{"formula": "BeF6Sn", "sg": "#225", "xc": "r2SCAN+rVV10", "heat of formation [eV per atom]": -2.91}
{"formula": "BiCsSn", "sg": "#186", "xc": "HSE06", "heat of formation [eV per atom]": -0.31}
{"formula": "Mn2NiPtSb2", "sg": "#160", "xc": "r2SCAN", "heat of formation [eV per atom]": -0.48}
{"formula": "AsCs2LiO4", "sg": "#36", "xc": "HSE06", "theoretical minimum vertical gap between the valence and conduction bands [eV]": 5.82}
{"formula": "barium hexafluorogermanate (BaGeF6)", "sg": "#132", "xc": "r2SCAN", "volumetric mass density [g/cc]": 4.45, "cohesive energy [eV per atom]": 4.72, "lab value": "BaGeF6 (R-3m): density = 4.56 g/cm³"}
{"formula": "AlH6Y", "sg": "#166", "xc": "HSE06", "theoretical band gap [eV]": 3.06}
{"formula": "GeK3Pt5", "sg": "#74", "xc": "r2SCAN", "cell volume per atom [Å³/atom]": 19.4}
{"formula": "Al2AuGeSr", "sg": "#107", "xc": "r2SCAN", "heat of formation [eV per atom]": -0.63}
{"formula": "Mg3Ni7B2", "sg": "R-3m", "xc": "r2SCAN", "cell volume per atom [Å³/atom]": 11.6}
{"formula": "calcium bromide (CaBr2)", "sg": "#166", "xc": "r2SCAN+rVV10", "energy cost of exfoliation per unit area (ΔE_exf) [meV Å⁻²]": 9.9}
{"formula": "Li2O9V4", "sg": "#85", "xc": "r2SCAN+U+rVV10", "maximum local magnetic moment [Bohr magnetons]": 0.69, "saturation magnetic polarisation Js [T]": 0.00, "min(E_non-FM) − EFM [meV per magnetic atom]": -7.7}
{"formula": "RbB2F7", "sg": "Cm", "xc": "r2SCAN0", "theoretical minimum vertical gap between the valence and conduction bands [eV]": 11.57, "volumetric mass density [g/cc]": 2.51, "energy above the convex hull of competing phases [meV atom⁻¹]": 13}
{"formula": "AlLi7Si", "sg": "#156", "xc": "PBE", "net magnetic moment μ [μB per atom]": 0.00}
{"formula": "Fe5O8", "sg": "#12", "xc": "r2SCAN", "net magnetic moment μ [μB per atom]": 0.00}
{"formula": "Bi2F8Hg", "sg": "#12", "xc": "r2SCAN with spin-orbit coupling", "r²SCAN spin-splitting energy ΔE at the VBM [meV]": 0.000, "r2SCAN-calculated Rashba SOC parameter α of the VB edge [eV Å]": 0.00, "spin splitting at the bottom of the conduction band with the r2SCAN meta-GGA [meV]": 0.000, "r2SCAN Rashba coefficient αR at the CBM [eV Å]": 0.00, "valley splitting energy at the top of the valence band with the r2SCAN meta-GGA [meV]": 0.000}
{"formula": "AgBa2InTe4", "sg": "#121", "xc": "r2SCAN", "heat of formation [eV per atom]": -1.19}
{"formula": "orthorhombic YMO", "xc": "r2SCAN+U", "maximum local magnetic moment [Bohr magnetons]": 3.35, "saturation magnetic polarisation Js [T]": 0.82, "min(E_non-FM) − EFM [meV per magnetic atom]": 5, "lab value": "ordered moment = 3.1 μB (orthorhombic, for Mn, helical magnetic structure, neutron diffraction); YMnO3 (hexagonal, P63cm): saturation moment per atom = 0.04 μB (in a saturating field, average per Mn over oxygen-deficient strained film on Al2O3 with coexisting ferromagnetic and antiferromagnetic regions, SQUID magnetometry)"}
{"formula": "Rb3Cu2Ge2Cl13", "sg": "Pmm2", "xc": "r2SCAN+rVV10", "heat of formation [eV per atom]": -1.38}
{"formula": "As4Fe3Pd", "sg": "#11", "xc": "r2SCAN", "theoretical band gap [eV]": 0.00}
{"formula": "Ba2Fe2O5", "sg": "I4/mmm", "xc": "r2SCAN+U", "maximum local magnetic moment [Bohr magnetons]": 3.66, "saturation magnetic polarisation Js [T]": 0.00, "min(E_non-FM) − EFM [meV per magnetic atom]": -288, "lab value": "BaFeO2.5 (monoclinic vacancy-ordered perovskite, P21/c): ordered moment = 3.8 μB (for Fe, 300 K, neutron powder diffraction)"}
{"formula": "CoKO2", "sg": "#122", "case": "element: Co", "xc": "r2SCAN+U+V (U and V by linear response)", "maximum local magnetic moment (r2SCAN+U+V) [Bohr magnetons]": 2.85}
{"formula": "F3KPb", "sg": "#161", "xc": "r2SCAN", "electronic part of the relative permittivity at the r²SCAN level": 2.52}
{"formula": "CsCu2Sc3Te6", "sg": "#12", "xc": "r2SCAN", "cell volume per atom [Å³/atom]": 29.7}
{"formula": "Pb2Sn3Te5", "sg": "R-3m", "xc": "r2SCAN", "cell volume per atom [Å³/atom]": 33.4}